First-principles data

## BrCu2I (R3m, no. 160)
GFN1-xTB (tight binding) results
hole effective mass (harmonic mean over directions): 1.063 m_0
arithmetic mean of the Voigt and Reuss shear moduli: 14.68 GPa
E_VRH: 40.17 GPa
elastic tensor component C11: 75.43 GPa
elastic tensor component C12: 40.89 GPa

## GeO4Sn (Cmmm, no. 65)
GW (G0W0@PBEsol) results
theoretical smallest direct gap: 2.125 eV

## ZrO2 (P42/nmc), -0.8% uniaxial strain along [100]
HSE06@PBE results
theoretical smallest direct gap: 6.176 eV
expt.: ZrO2 (tetragonal, P42/nmc): smallest direct gap 5.87 eV (film, nanostructure, 5 nm layers in Al2O3 nanolaminate, Al2O3 absorption subtracted, optical transmission and reflection)

## SeSnTe, 2D sheet
DFT-PBEsol results
avg. NN distance r_NN: 2.849 Å
thickness t measured between outermost atomic centres: 4.023 Å
a-axis length: 3.657 Å
⟨d⟩ from the Sn site to its 6 NNs: 2.926 Å

## 2H-WSe2 (P63/mmc), -3% biaxial strain in the (0001) plane, other dimensions held
DFT-PBEsol results
remark: doubtful
hole effective mass (harmonic mean over directions): 0.531 m_0
expt.: WSe2 (2H (Bernal-stacked) bilayer, P63/mmc): hole mass 0.38 m_e (few layers, 2 layers, scanning SET compressibility)

## Li2S (lithium sulfide) (Fm-3m, no. 225), in the unit cell of Li2Se
HSE06@PBE results
theoretical band gap: 4.36 eV

## NiBr2 (nickel(II) bromide) (P42/mnm, no. 136)
LDA (VWN) results
remark: doubtful: a missing or small moment may come from starting with too little spin, or none
theoretical band gap: 0.00 eV
expt.: NiBr2 (phase not stated): band gap 3.5 eV (charge-transfer gap)

## LuAl3O6 (R3)
DFT-PBEsol results
lowest ω_opt(Γ) (< 0 if imaginary): 157.7 cm-1
one-third of the trace of the high-frequency dielectric tensor: 3.627
n_∞ (orientational average): 1.905
birefringence Δn (n_e − n_o): -0.034